Calculated properties

- LuIrZn2 (Fm-3m): PBE volume 16.4 Å³/atom
- H6O10SrS2 (R-3): an optimally tuned hybrid (PBE-based, with a spin-orbit correction) calculated excess of the least direct gap over the band gap, by the optimally tuned hybrid 0.08 eV
- Ga3AuCa (I4mm): r²SCAN volume 19.8 Å³/atom
- Mn10Tb3Na23O36 (P1): r²SCAN+U density 4.52 g/cm³, energy above competing phases 43 meV/atom
- Al4Li2O7 (C2/m): r²SCAN bulk modulus 172 GPa
- GaLiSi (F-43m): PBE volume 17.2 Å³/atom; vs experimental value: volume = 18.83 Å³/atom (diffraction)
- ZrTaSe4 (P2/m): r²SCAN+rVV10 energy of formation -1.22 eV/atom
- LaLu2Bi3 (P63/mcm): r²SCAN energy of formation -0.96 eV/atom
- CsRh4Zn2Ge2 (P4/mmm): r²SCAN net moment 0.00 μB/atom
- LiNa4F5 (I4/mmm): PBE net moment 0.00 μB/atom
- diboron trioxide (B2O3) (P32): an optimally tuned hybrid (PBE-based) calculated excess of the least direct gap over the band gap, by the optimally tuned hybrid 0.00 eV, tuned share of exact exchange at short range 39.0 %, spread of the Wannier function that it's tuned on 0.76 Å²
- GaMgLiH6 (P1): PBEsol volume 10.3 Å³/atom
- elpasolite cesium sodium yttrium fluoride (Fm-3m): HSE06 calculated least direct gap 9.30 eV
- Al8C3N4 (R-3m): r²SCAN volume 11.0 Å³/atom; vs experimental value: volume = 10.93 Å³/atom (diffraction)
- Ta3I7 (Cmce): rev-vdW-DF2 energy of formation -0.46 eV/atom
- HgAu4Cs4 (P-3m1): PBE net moment 0.00 μB/atom
- Mg2H3(BH4) (C2): r²SCAN volume 12.5 Å³/atom
- RuMgLi2H6 (P-31m): r²SCAN net moment 0.00 μB/atom
- bismuth(I) bromide (BiBr) (C2/m): r²SCAN+D4 energy of formation -0.53 eV/atom
- BeUSi (P63/mmc): PBE volume 16.8 Å³/atom
- CH3PBr2 (Cm): r²SCAN+D4 density 2.42 g/cm³, energy above competing phases 51 meV/atom
- BeCrB (Cmcm): r²SCAN net moment 0.33 μB/atom
- BeY2SrO5 (Ima2): r²SCAN density 5.04 g/cm³, energy above competing phases 213 meV/atom, cohesive energy 6.39 eV/atom
- CrMn2C2 (Pnma), no spin: PBE energy of formation -0.05 eV/atom
- FeCuRb2Cl6 (I4/mmm): r²SCANh largest atomic moment 3.99 μB, magnetisation 0.00 T, lead of parallel spins over the best other order -56 meV per magnetic atom
- ZnAgLaLi (F-43m): r²SCAN calculated band gap 0.00 eV
- defect chalcopyrite HgIn2Te4 (I-4): r²SCAN+rVV10 volume 35.1 Å³/atom; vs experimental value: volume = 33.81 Å³/atom (diffraction)
- Ti2CaO4 (Cmcm): r²SCAN+U density 4.28 g/cm³, energy above competing phases -65 meV/atom
- thallium monofluoride (TlF) (P63/mmc): PBE calculated least direct gap 2.15 eV
- RuY3I3 (P21/m): r²SCAN density 5.44 g/cm³, energy above competing phases -8 meV/atom, cohesive energy 4.36 eV/atom, states at Fermi level 0.27 per eV per atom
- Ta2Hf2TeSe (Pmma): PBE energy of formation -0.60 eV/atom
- Mg3V2O5 (C2/m): r²SCAN+U largest atomic moment 2.19 μB, magnetisation 0.00 T, lead of parallel spins over the best other order -226 meV per magnetic atom